[PBE0] Cs2InGaSe4 (I-42m, #121): calculated VBM–CBM gap = 3.58 eV
[HSE06] Cs2PbO3 (Cmcm, #63): calculated VBM–CBM gap = 2.90 eV
[r2SCAN+D3(BJ)-ATM] W3GeSi5 (Fmm2, #42), +3% biaxial strain in the (001) plane: calculated VBM–CBM gap = 0.00 eV
[PBE] GaAlO3 (Cm, #8), -2.25% biaxial strain in the (100) plane: calculated VBM–CBM gap = 3.35 eV; vs expt.: GaAlO3 (alloy, R-3c): band gap 6.45 eV (film, XPS energy-loss onset)
[B3LYP] ScGa2AlO6 (R3, #146): calculated VBM–CBM gap = 6.32 eV
[HSE06@PBE] WSeTe (P63mc, #186): calculated VBM–CBM gap = 1.06 eV
[PBEsol] AgFeAsCl (R3m, #160) (remark: not the ground state): calculated VBM–CBM gap = 0.00 eV
[HSE06] ordered Sn0.125Si0.875 (Pm, #6): calculated VBM–CBM gap = 0.50 eV
[PBEsol] Li2MnCoP2 (P-4m2, #115), -1% biaxial strain in the (001) plane: calculated VBM–CBM gap = 0.00 eV
[PW91] Al2B3N5 (Cm, #8), -4.5% biaxial strain in the (001) plane: calculated VBM–CBM gap = 2.16 eV
[r2SCAN+rVV10] Ca4PSbO (I4mm, #107): calculated VBM–CBM gap = 1.46 eV
[PBE0] LiAlBr4 (P-4m2): calculated VBM–CBM gap = 2.33 eV
[PBE] Ga3AlPAs3 (Amm2, #38), -1.6% uniaxial strain along [010]: calculated VBM–CBM gap = 0.65 eV
[PBE] NiVAs2 (Pmn21, #31): calculated VBM–CBM gap = 0.00 eV
[PW91] TiC (Fm-3m, #225), on the lattice of VC: calculated VBM–CBM gap = 0.00 eV
[LDA] CuPS2 (Pnma): calculated VBM–CBM gap = 0.21 eV
[HSE06] YAlSe3 (Pm-3m, #221), at 2.5 GPa: calculated VBM–CBM gap = 0.00 eV
[HSE06] HgSO4 (Pmn21): calculated VBM–CBM gap = 3.25 eV; vs expt.: band gap 4.13 eV (298 K, UV-Vis-NIR transmittance)
[SCAN] Hf2SnGeO8 (Cmmm, #65), +0.5% biaxial strain in the (001) plane: calculated VBM–CBM gap = 2.51 eV
[PBE] PtNi3SiGe3 (Pm, #6), +1.6% biaxial strain in the (001) plane: calculated VBM–CBM gap = 0.00 eV
[HSE06@PBE] PbF2 (P212121): calculated VBM–CBM gap = 5.45 eV; vs expt.: PbF2 (cubic, Fm-3m): band gap 5.0 eV
[PBE] Sn4Ge7Si (P3m1), -1.6% biaxial strain in the (0001) plane: calculated VBM–CBM gap = 0.00 eV
[r2SCAN] CsYZn8 (C2/m, #12): calculated VBM–CBM gap = 0.00 eV
[PBE+D3(BJ)] TiSnS4 (P-3m1), +2.4% biaxial strain in the (0001) plane, other dimensions held: calculated VBM–CBM gap = 0.31 eV
[HSE06@PBE] Sb4S2TeSeI4 (Pm, #6), +1.2% shear strain between [010] and [100]: calculated VBM–CBM gap = 1.65 eV
[HSE06] Ca3BaS (Pm-3m, #221): calculated VBM–CBM gap = 0.00 eV
[HSE06] GeSi5C6 (P3m1): calculated VBM–CBM gap = 2.61 eV
[PBE0] In3P2As (Pmm2, #25), +2% biaxial strain in the (001) plane: calculated VBM–CBM gap = 1.43 eV
[HSE03] Co3ZnF8 (P2/m), +3% uniaxial strain along [010] (remark: doubtful: the cells may be in different spin or electronic states, so their differences needn't come from the stated change): calculated VBM–CBM gap = 4.28 eV
[SCAN] IrSe2 (P-3m1, #164), +1.2% biaxial strain in the (0001) plane: calculated VBM–CBM gap = 0.00 eV; vs expt.: unstrained IrSe2 (Pnma): optical gap 1.0 eV (298 K, approximate)
[PBE+D3(BJ)] HgPbTe2 (P4/mmm, #123): calculated VBM–CBM gap = 0.00 eV
[PBE] CoAl7 (P2/m, #10), -1.5% biaxial strain in the (001) plane: calculated VBM–CBM gap = 0.00 eV